Simulation summary

CuAu-ordered GaAlAs2 (space group P-4m2), +2% uniaxial strain along [001], other dimensions held | LDA | calculated minimum direct band gap: 0.910 eV
hcp Cu (space group P63/mmc), +1% uniaxial strain along [11-20] | MACE-MPA-0 (machine-learned potential) (remark: without LO-TO splitting) | highest Γ-point phonon frequency: 236 cm^-1
SiGe (space group R-3m), +1% uniaxial strain along [0001] | LDA (remark: doubtful: the gap is so narrow that the bands may be inverted) | directionally averaged hole effective mass (harmonic mean): 0.146 mₑ
Rb4KNaAu2O2 (space group P4/mmm) | LDA (VWN) | calculated minimum direct band gap: 0.393 eV
YGaInN3 (space group P3m1) | PBE+rVV10L | directionally averaged hole effective mass (harmonic mean): 0.682 mₑ
calcium fluoride (space group Pmc2_1) | HSEsol | calculated energy band gap: 8.54 eV [observed: CaF2 (fluorite, Fm-3m): band gap = 12.0 eV]
TiS2, sheet | HSE06 | calculated energy band gap: 0.73 eV
RuNi (space group Cmmm) | PBE | total magnetic moment per atom: 0.06 Bohr magnetons per atom
Ta2Nb5C7 (space group C2/m), C2/m order with 33% unlike pairs | TPSS | electronic DOS in a window of about ±0.4 eV centered on the Fermi energy: 0.343 states/eV per atom
LiBiZr2O6 (space group Pmm2) | PBEsol | E_f: -2.65 eV atom⁻¹
HfSSe, sheet | PBEsol | ionization energy: 5.75 eV
W2Mo2Se7Te (space group P3m1) | GFN1-xTB (tight binding) (remark: without LO-TO splitting) | highest Γ-point phonon frequency: 309 cm^-1
barium ditelluride (space group I4/mcm), (001) biaxial strain, ε = +2% | r2SCAN (remark: without LO-TO splitting) | highest Γ-point phonon frequency: 176 cm^-1
molybdenum diboride (space group P6_3/mmc) | PBE | E_f: -0.44 eV atom⁻¹ [observed: MoB2 (hexagonal, P6/mmm): formation enthalpy = -96.2 kJ/mol (298 K)]
SnGeSe4, two-dimensional structure | PBEsol | CBM depth below vacuum: 5.51 eV
WMo3N4 (space group P2/m), under uniaxial strain of +3% in the [010] direction | r2SCAN | electronic DOS in a window of about ±0.2 eV centered on the Fermi energy: 0.416 states/eV per atom
orthorhombic lanthanum tantalate | r2SCAN | cell volume per atom: 13.7 Å³ per atom [observed: volume = 13.61 Å³/atom (diffraction)]
CdHgZnS3 (space group P3m1) | r2SCAN | C33: 113.1 GPa | C44: 16.71 GPa | Poisson's ratio (Hill): 0.363 | longitudinal wave speed cL in a polycrystal: 4.000 km/s | transverse sound velocity vt of the polycrystalline aggregate: 1.857 km/s | Debye temperature (elastic): 217.1 K
TiNbW2Co8 (space group P3m1) | PBEsol | cell volume per atom: 11.8 Å³ per atom
Al5PAs2Sb2 (space group R3m) | PET-MAD-S 1.6 (machine-learned potential) | lowest zone-center optical phonon frequency (negative if imaginary): 42.61 cm^-1
Ba2ZrPbO6 (space group P4/mmm) | SevenNet-l3i5 (machine-learned potential) | E_f: -2.46 eV atom⁻¹
SiGeO4 (space group P1), pressure: 2 GPa | r2SCAN | volume change: -10.88 %
ZrLi (space group Pm-3m) | SCAN | cell volume per atom: 18.9 Å³ per atom
PbC3 (space group P-4m2), on the lattice of SnC3 | PBE | incompressibility: 234 GPa